Simulation summary

LAK predicts that Ag substituting for Ge (Ag_{Ge}) in phenacite-type trigermanium tetranitride (doped with 16.7% silver) has a theoretical widest band gap in the vicinity of the Fermi level of 0.766 eV and a theoretical energy of the lowest unoccupied state relative to the highest occupied state of 0.000 eV. PET-OMat-S (machine-learned potential) predicts that Ca2Ru4B2Sn3Si [I4mm] has a polycrystalline transverse sound velocity of 2.967 km s⁻¹ and a Debye temperature derived from elastic moduli of 376.0 K. vdW-DF-cx gives the (100) surface of MoRu [C2] (7.0 Å film) (remark: doubtful: it includes the strain energy of another functional's geometry) an E_surf of 3.4 J m⁻². HSE gives Ni substituting for Li (Ni_{Li}) (site 1 of 2) in Li2PbGeCl6 [R3] (1 out of 6) a theoretical energy of the lowest unoccupied state relative to the highest occupied state of 2.029 eV, a net spin magnetisation per cell of 1 Bohr magnetons and a highest spin moment of any atom of 0.956 Bohr magnetons. GGA-PBEsol gives the (110) surface of rutile MoO2 [P42/mnm] (6.5 Å film) a net magnetic moment μ of 0.1 μB per atom. HISS predicts that a (10-11)-oriented Eu2O2S surface [P-3m1] (8.9-Å-thick slab) (remark: doubtful: it includes the strain energy of another functional's geometry) has an E_surf of 1.7 J m⁻². HISS predicts that a (010)-oriented Ti2TaAl3 surface [Cmmm] (11.9-Å-thick slab) has a vacuum work function of 4.1 eV. GGA-PBEsol gives bismuth indate [Pnma] a volume per atom of 14 Å³ per atom. Experiment gives it a volume of 13.99 Å³/atom (diffraction). WC gives the (100) surface of TaNbPd [P4/nmm] (4.9 Å film) an average DOS within approximately ±0.2 eV of the Fermi level of 1.071 states/eV per atom. HISS gives a (001)-oriented Mg5ZnGa6 surface [Immm] (19.0-Å-thick slab) an average DOS within approximately ±0.2 eV of the Fermi level of 0.321 states/eV per atom. HSE predicts that beta-OsP4 [P-1] has a theoretical lowest direct bandgap of 2.251 eV. In experiments on OsP4 (P-1), the band gap is 0.6 eV (h, triclinic, powder, 450 to 500 K, thermal gap, twice the resistivity activation energy, resistivity vs temperature). HISS predicts that a neutral vacant Pt site (Va_{Pt}) (site 2 of 4) in HfMn2Pt9 [P4/mmm] (simulation box of 24 atoms) has an average DOS within approximately ±0.4 eV of the Fermi level of 0.432 states/eV per atom, a spin polarization around the Fermi energy of -2.21 %, a net spin magnetisation per cell of 20.93 Bohr magnetons and a highest spin moment of any atom of 4.503 Bohr magnetons.